Calculated properties

formula	symmetry	case	method	remark	result	measured
HgZn5Se6	Pm	under biaxial strain of -1% in the (001) plane	r²SCAN	-	calculated bandgap 1.12 eV	-
TaNb7C4N4	C2	(001) plane strained biaxially by +2.4%, remaining dimensions unchanged	PBEsol	-	density of states N(E) averaged over approximately E_F ± 0.4 eV 0.555 states/eV per atom; ΔE vs. the undeformed cell 26.02 meV atom⁻¹; mean in-plane stress (negative in compression) 15.21 GPa	-
Sc2InAlN4	R3m	under biaxial strain of +1% in the (0001) plane	PBE	-	calculated direct band gap 1.690 eV	-
Bi2TaS3	P-3m1	P = 1 GPa	PET-MAD-S 1.6 (machine-learned potential)	doubtful: it relaxed to a cell whose proportions differ from the given one's by over 8%	average volume per atom 21.5 Å^3/atom	-
Na2MnO3	C2/m	-	optB86b-vdW	not the ground state	maximum spin magnetic moment on a single atom 2.742 μB	-
Tl3ClBr2	P-6m2	+2.25% [0001]/[1-100] shear strain	PBEsol	-	ΔE vs. the undeformed cell 0.687 meV atom⁻¹; shear stress 0.291 GPa	-
RuGe	P63/mmc	started as wurtzite	PET-OMat-S (machine-learned potential)	-	structural energy difference relative to the P213 form 511.1 meV atom⁻¹	-
Mn4Ta4Si7	I4/mmm	-	PBE	-	maximum spin magnetic moment on a single atom 1.150 μB	-
ScNbCS	R3m	uniaxial strain ∥ [0001]: -1.6%	r²SCAN	-	density of states N(E) averaged over approximately E_F ± 0.2 eV 0.270 states/eV per atom; avg. Fermi velocity v_F 3.392 10⁵ m/s; ΔE vs. the undeformed cell 3.103 meV atom⁻¹; uniaxial stress (tension positive) -4.021 GPa	-
MoAl12	Im-3	-	PBEsol	-	ρ_calc 3.257 g/cc; mean nearest-neighbor separation 2.713 Å; unit cell dimension a 7.536 Å; average of the 12 shortest interatomic distances from the Mo site 2.713 Å	density = 3.28 g/cm³ (pycnometric), a = 7.573 Å (powder diffraction)
CaEu2Al3Si3	P63/mmc	-	PBE+U	-	formation energy from the elements -0.43 eV per atom	-
GeC11	P-6m2	-	GFN1-xTB (tight binding)	-	average volume per atom 10.6 Å^3/atom	-